Computed values

At the rVV10 level, GdAl2 [Fd-3m] shows an isotropic modulus of rigidity of 62.4 GPa, a polycrystalline elastic modulus E of 148 GPa, an isotropic Poisson ratio ν of 0.185, a C$_{11}$ of 167 GPa, a C$_{12}$ of 33.9 GPa and a C$_{13}$ of 33.9 GPa. As measured, it has a C11 of 161 GPa and a C12 of 34.92 GPa (4 K, measured elastic constants). According to B3LYP, Rb$_2$CuCl$_4$ (rubidium tetrachlorocuprate(II)) [Cmce, No. 64] has a total magnetic moment per atom of 0.14 μ_B/atom. According to PBE, B1 lutetium(III) nitride has a formation energy of -1.74 eV/atom. Experiment gives it a formation enthalpy of -1.57 eV/atom (NaCl type). According to r²SCAN0, sulvanite Cu3VS4 [P-43m] (remark: without LO-TO splitting) has a highest-frequency Γ mode without LO–TO splitting of 472 cm^-1. According to optB86b-vdW, Cs2Hg6S7 [P42nm] has a formation energy of -0.46 eV/atom. At the BLYP level, LuMnO$_3$ (lutetium manganite) [P6$_3$cm, No. 185] (remark: in its own antiferromagnetic order) shows a total magnetic moment per atom of 0.00 μ_B/atom. According to r²SCAN, C15 ZrCr$_2$ [Fd$\bar{3}$m, No. 227] has an atomic volume of 16.7 Å3/atom. Experimentally, it has a volume of 15.65 Å³/atom (diffraction). At the revPBE level, CaTe$_2$O$_5$ [P2$_1$/c, No. 14] shows an ε$_{inf}$ of 3.40.